Computed values

harmonic phonons (r2SCAN+U, with PBEsol+U's Born charges) predicts that alpha-manganese molybdate has a lowest ω_opt(Γ) (r2SCAN+U, < 0 if imaginary) of 19 cm⁻¹, a highest zone-centre mode frequency from r²SCAN+U, neglecting LO–TO splitting of 951 cm⁻¹, a r2SCAN+U frequency of the lowest cell-doubling zone-boundary phonon (imaginary modes listed as negative) of -39 cm⁻¹, a largest imaginary phonon frequency (r2SCAN+U, reported as negative, 0 if none) of -39 cm⁻¹ and a maximum phonon frequency ω_max calculated with r²SCAN+U of 986 cm⁻¹. In the lab, it shows a highest zone-centre phonon of 944 cm⁻¹ (powder, Raman spectroscopy).

harmonic phonons (r2SCAN+U, with PBEsol+U's Born charges) gives triclinic Na4MnO4 [P-1] a lowest ω_opt(Γ) (r2SCAN+U, < 0 if imaginary) of 105 cm⁻¹, a highest zone-centre mode frequency from r²SCAN+U, neglecting LO–TO splitting of 715 cm⁻¹, a r2SCAN+U frequency of the lowest cell-doubling zone-boundary phonon (imaginary modes listed as negative) of 53 cm⁻¹, a largest imaginary phonon frequency (r2SCAN+U, reported as negative, 0 if none) of 0 cm⁻¹, a maximum phonon frequency ω_max calculated with r²SCAN+U of 758 cm⁻¹ and an average vibrational frequency from r2SCAN with a Hubbard U correction of 291 cm⁻¹.

harmonic phonons (r2SCAN+U, with PBEsol+U's Born charges) predicts that triclinic SrMn2(PO4)2 [P-1] has a lowest ω_opt(Γ) (r2SCAN+U, < 0 if imaginary) of 45 cm⁻¹, a highest zone-centre mode frequency from r²SCAN+U, neglecting LO–TO splitting of 1180 cm⁻¹, a r2SCAN+U frequency of the lowest cell-doubling zone-boundary phonon (imaginary modes listed as negative) of 30 cm⁻¹, a largest imaginary phonon frequency (r2SCAN+U, reported as negative, 0 if none) of 0 cm⁻¹, a maximum phonon frequency ω_max calculated with r²SCAN+U of 1182 cm⁻¹ and an average vibrational frequency from r2SCAN with a Hubbard U correction of 439 cm⁻¹.